Computed values

compound	symmetry	case	functional	remark	result	experiment
Rh5Pt4	I4/mmm	-	PET-OMat-S (machine-learned potential)	-	mean atomic volume 14.7 Å³/atom	-
VRbBr<sub>3</sub>	P6<sub>3</sub>/mmc	(10-10) face, slab thickness = 19.0 Å	HSE06	-	magnetization M 0.60 μB/atom	-
B8 AlP	-	(10-10) face, slab thickness = 18.6 Å	PBEsol	-	work function Φ 5.72 eV	-
HfMgSb	Fmmm	-	r2SCAN	-	lattice parameter a 6.105 Å; lattice parameter b 6.122 Å; lattice parameter c 14.75 Å; mass density 7.820 g cm⁻³; ⟨d<sub>NN</sub>⟩ 2.942 Å; average distance from Sb to its 9 nearest neighbors 3.031 Å	-
Bi<sub>2</sub>PtNi	P-3m1	(11-20) face, slab thickness = 6.4 Å	HSE06	doubtful	density of states within about 0.2 eV of the Fermi energy 0.456 states/eV per atom	-
RuCo2Cu	I-4m2	neutral Ru-on-Cu antisite, 36-atom cell	r2SCAN	-	average nearest-neighbor outward relaxation at the defect site 0.019 Å; maximum change in position of a host atom 0.041 Å	-
ZnWNb<sub>6</sub>	I4/mmm	neutral point defect W<sub>Zn</sub>, 32 atoms/cell	HSE06	-	density of states within about 0.4 eV of the Fermi energy 0.789 states/eV per atom	-
AlRh<sub>5</sub>Mg<sub>2</sub>B<sub>2</sub>	P4/mbm	point defect Ga<sub>B</sub>, 1/8 substitution	SevenNet-l3i5 (machine-learned potential)	-	energy of substitution 1.34 eV	-
W2V2S5Se3	P3m1	P substituting for S (site 1 of 5), 20% P	rev-vdW-DF2	-	density of states within about 0.4 eV of the Fermi energy 0.381 states/eV per atom; spin polarization around the Fermi energy -5.82 %; net spin magnetisation per cell 1.056 Bohr magnetons; maximum local spin moment 0.777 Bohr magnetons	-
Bi<sub>8</sub>AuNi<sub>3</sub>	R-3	(0001) face, slab thickness = 7.5 Å	WC	doubtful: the cells may differ in a second way, such as a distortion that only some of them made, so their differences needn't come from the stated change	work function Φ 4.08 eV	-
PdAg8	I4/mmm	(110) surface, 12.1 Å film	r2SCAN+SOC	doubtful: it includes the strain energy of another functional's geometry	surface energy γ 1.01 J/m²	-
CaInGaF6	P312	neutral Li interstitial, 27-atom cell, from the pure elements	SCAN+rVV10	doubtful: it includes the strain energy of another functional's geometry	defect formation energy -1.42 eV	-
BaBi2O4	R-3m	-	r2SCAN+rVV10	-	effective mass of electrons 1.82 m_e	-
BiScTe<sub>3</sub>	-	neutral point defect Sc<sub>Bi</sub> in a sheet, 35-atom simulation cell, with respect to the elemental phases	LDA	doubtful: it includes the strain energy of another functional's geometry	defect formation energy -2.46 eV	-
YScMn2CSi2	Cm	(010) surface, 9.2 Å film	r2SCAN	-	work function Φ 3.90 eV	-
Bi<sub>3</sub>SbS<sub>2</sub>Te<sub>4</sub>	Pm	point defect Ge<sub>Sb</sub>, 1/4 substitution	rVV10	doubtful	energy of substitution 0.25 eV	-
AlCoTi	I4mm	neutral point defect v<sub>Ti</sub>, 27 atoms/cell	PBEsol+DMFT	-	largest persistent d-electron local moment in the paramagnet 0.284 Bohr magnetons; largest instantaneous d-shell magnetic moment 1.647 Bohr magnetons	-
MoNb<sub>2</sub>Hf	P4/mmm	vanadium at the Nb position, 1/16 substitution	HSE06	-	energy of substitution 0.32 eV	-
Al<sub>3</sub>Cu<sub>4</sub>W	-	(110) surface slab, ~8 Å thick	PBEsol	-	density of states within about 0.2 eV of the Fermi energy 0.249 states/eV per atom	-
Hg<sub>6</sub>Te<sub>5</sub>Se	Pm	-	PBEsol	-	mixing energy relative to HgSe and HgTe in the R3m structure 6.677 meV atom⁻¹	-
CoTi<sub>3</sub>Hf<sub>3</sub>Sb<sub>2</sub>	P-62m	-	HSE06	-	mean atomic volume 18.9 Å³/atom	-
Al<sub>4</sub>CuAg	P3m1	(11-20) face, slab thickness = 7.1 Å	r2SCAN	doubtful	density of states within about 0.2 eV of the Fermi energy 0.332 states/eV per atom	-
ordered Pb<sub>4</sub>CdTe<sub>1.5</sub>S<sub>0.5</sub>Se<sub>3</sub>	Pm	-	HSE06	-	theoretical E<sub>gap</sub> 0.93 eV	-
NiIr<sub>2</sub>Ca<sub>2</sub>	Immm	(100) face, slab thickness = 10.8 Å	PET-OMat-S (machine-learned potential)	-	surface energy γ 1.18 J/m²	-
ErPd2Sn	Fm-3m	(110) surface, 4.7 Å film	PBEsol+DMFT	4f levels left out	theoretical E<sub>gap</sub> 0.00 eV	bulk ErPd2Sn (Fm-3m): band gap 0 eV (a metal, no gap)
Al<sub>2</sub>Sc	P6/mmm	-	r2SCAN	-	mean atomic volume 18.2 Å³/atom	-
SnAuAgBaSe<sub>4</sub>	C2	neutral point defect v<sub>Sn</sub>, 32-atom simulation cell, with respect to the elemental phases	PBEsol	-	defect formation energy 3.47 eV	-
Zn<sub>2</sub>BeSSe<sub>2</sub>	Imm2	(100) face, slab thickness = 5.7 Å	HLE17	-	electron affinity (EA) 4.23 eV	-
Ru<sub>2</sub>LaB<sub>2</sub>	-	(010) surface slab, thickness ≈ 9 Å, Y substituted for the outermost La	r2SCAN	-	theoretical E<sub>gap</sub> 0.00 eV	-
Cs2NaCrF6	Fm-3m	-	PBEsol+DMFT	-	largest persistent d-electron local moment in the paramagnet 2.936 Bohr magnetons; largest instantaneous d-shell magnetic moment 3.016 Bohr magnetons	-
ordered Hf<sub>0.25</sub>Zr<sub>0.5</sub>Ti<sub>0.25</sub>S<sub>2</sub>	P2	atomically thin sheet, 1L	r2SCAN+D3(BJ)	-	cleavage energy E<sub>cl</sub> 0.35 J/m²	-
Ga<sub>6</sub>InP<sub>3</sub>As<sub>4</sub>	P1	neutral point defect v<sub>Ga</sub> (site 3 of 6), 28-atom simulation cell, with respect to the elemental phases	r2SCAN+D3(BJ)	-	defect formation energy 3.96 eV	-